Compound  Symmetry  System  Theory  Remark  net magnetization [μB per atom]  experimental value
CrFeSe2  P-4m2  -  HSE  not the ground state  1.4  -
hexagonal AuRh  P$\bar{6}$m2, No. 187  lattice fixed to that of IrRh  HSE  -  0.6  -
D019 Fe$_{3}$Sn  P6$_{3}$/mmc, No. 194  -  GGA-PBEsol  -  1.6  saturation moment per atom 1.7 μB (single crystal, 2 K, SQUID magnetometry)
monoclinic InGaAlVAs$_{4}$  Pm, No. 6  -  DFT-LDA  -  0.2  -
Sr2CoZnO2Se2  P3m1  -1.5% uniaxial strain along [11-20], other dimensions held  r²SCAN+rVV10  not the ground state  0.4  -
rhombohedral MnGe$_{4}$SSe$_{4}$  R3m, No. 160  -  HSE  not the ground state  0.5  -
tetragonal La$_{2}$Mn$_{2}$O$_{3}$Se$_{2}$  I4/mmm, No. 139  -  PBEsol+SOC  -  0.0  -
orthorhombic Mg$_{3}$Mn$_{2}$FePt$_{6}$  Cmmm, No. 65  -  GGA-PBEsol  not the ground state; doubtful: it relaxed to a cell whose proportions differ from the given one's by over 8%  1.0  -
Cu2Sb-type manganese aluminum germanide  P4/nmm, No. 129  -  TM  -  0.7  saturation moment per atom 0.567 μB (Cu2Sb type, spontaneous moment)
tetragonal Ta$_{5}$Fe  P4/mmm, No. 123  (100) plane strained biaxially by +2.4%  r²SCAN  -  0.1  -
tetragonal LiCo$_{2}$GaS$_{4}$  I$\bar{4}$2m, No. 121  -  r²SCAN  -  0.0  -
SrVF6  R-3m  -  WC  -  0.1  -
tetragonal PdNi$_{4}$  I4/m, No. 87  -  DFT-LDA  -  0.6  -
MnCu$_{2}$Al Heusler alloy  Fm$\bar{3}$m, No. 225  -  HISS  -  1.1  saturation moment per atom 1.02 μB (0 K)
HfRePtSe6  P3m1  -  GGA-PBEsol  -  0.1  -
cubic manganese hexafluorotitanate  Fm$\bar{3}$m, No. 225  +1% strain applied along the [111] axis  LAK  -  0.6  -
orthorhombic MnLi$_{5}$  Cmmm, No. 65  lattice fixed to that of MnPt$_{5}$  r²SCAN  -  0.7  -
trigonal ZrVSe$_{2}$Te$_{2}$  P3m1, No. 156  -  rVV10  -  0.2  -
rhombohedral RuCuBi$_{2}$O$_{6}$  R3, No. 146  pressure: 2 GPa  DFT-LDA  not the ground state  0.0  -
MnCr2Se4  P-1  -1% biaxial strain in the (001) plane  SCAN+rVV10  -  0.0  -
orthorhombic MnIrPtAu  Pmmm, No. 47  -  HSE  -  0.0  -
tetragonal SrCuCl$_{4}$  I4/mcm, No. 140  -  PBEsol+SOC  not the ground state  0.2  -
tetragonal Ba$_{2}$SrRuO$_{6}$  I4/m, No. 87  -  GGA-PBEsol  not the ground state  0.2  -
Cs2NiO2  I4/mmm  -  BEEF-vdW  -  0.4  -
cubic MnIr$_{7}$  Fm$\bar{3}$m, No. 225  -  optB86b-vdW  not the ground state  0.3  -
tetragonal Ni$_{4}$Ag$_{4}$Ge  I4/mmm, No. 139  -  PBEsol+SOC  -  0.1  -
tetragonal ScNb$_{2}$Mn$_{3}$  P4/mmm, No. 123  pressure: 2 GPa  SCAN  doubtful: the cells may be in different spin or electronic states, so their differences needn't come from the stated change  0.3  -
orthorhombic FeCo$_{3}$B$_{2}$  Fmm2, No. 42  -  r²SCAN  -  1.1  -
monoclinic SrGdO$_{4}$  Cm, No. 8  lattice fixed to that of SrLaO$_{4}$  HSE  doubtful: the cells may be in different spin or electronic states, so their differences needn't come from the stated change  1.0  -
triclinic LiSrCuCl$_{5}$F  P1, No. 1  -  GGA-PBEsol  -  0.2  -
tetragonal Ti$_{4}$Co$_{2}$AlGa$_{5}$  I4mm, No. 107  -  HSE  -  0.2  -
trigonal InGeCrF$_{6}$  P3, No. 143  -1.5% strain applied along the [11$\bar{2}$0] axis  rVV10  -  0.3  -